At the hybrid DFT (HSE06) level, Ta substituting for Al (site 2 of 2) in SrAl4O7 (space group C2/c) (1 in 8) shows an a-axis length of 13.19 angstrom, a b of 9.011 angstrom, a c-axis lattice parameter of 5.685 angstrom, an average of the 4 shortest interatomic distances from the doping site of 1.942 angstrom and a per-atom volume change ΔV/V0 of 3.376 %. According to DFT (r2SCAN), La_Ta in rhombohedral Ba₂BiTaO₆ (1 of 4 replaced) has an a-axis length of 6.134 angstrom, a c-axis lattice parameter of 14.89 angstrom, an average of the 6 shortest interatomic distances from the doping site of 2.303 angstrom and a per-atom volume change ΔV/V0 of 2.531 %. According to DFT (r2SCAN), Lu_La (next to 10 Ge and 2 Pt) in La₂PtGe₃ (space group Pmm2) (1 of 8 replaced) has an a-axis length of 4.265 angstrom, a b of 4.428 angstrom, a c-axis lattice parameter of 7.276 angstrom, an average of the 12 shortest interatomic distances from the doping site of 3.243 angstrom and a per-atom volume change ΔV/V0 of -1.717 %. At the DFT-PBEsol level, Ge₃SSeTe (space group Cm) shows an a-axis length of 7.047 angstrom, a b of 3.957 angstrom and a c-axis lattice parameter of 9.615 angstrom. According to HSE06+D3, AsSe₂ (space group C2) has an a-axis length of 15.21 angstrom, a b of 4.244 angstrom, a c-axis lattice parameter of 12.18 angstrom, a volumetric mass density of 4.677 g/cm³, an average nearest-neighbor distance ⟨dNN⟩ of 2.366 angstrom and a β (conventional cell) of 122.8 °. According to DFT (r2SCAN), Lu₄PtCd (space group F4̄3m) has an a-axis length of 13.34 angstrom. As measured, Lu4PtCd (F-43m) has a = 13.34 Å (Guinier powder X-ray diffraction). At the hybrid DFT (HSE06) level, CdAl₂S₃Se (space group P1) shows an a-axis length of 5.636 angstrom, a b of 5.699 angstrom and a c-axis lattice parameter of 6.473 angstrom. At the DFT (r2SCAN) level, Ta_Zr (site 1 of 2) in HfZr₆In (space group P6̄m2) (x_Ta = 5.56%) shows an a-axis length of 6.374 angstrom, a c-axis lattice parameter of 5.145 angstrom, an average of the 12 shortest interatomic distances from the doping site of 3.136 angstrom and a per-atom volume change ΔV/V0 of -1.125 %.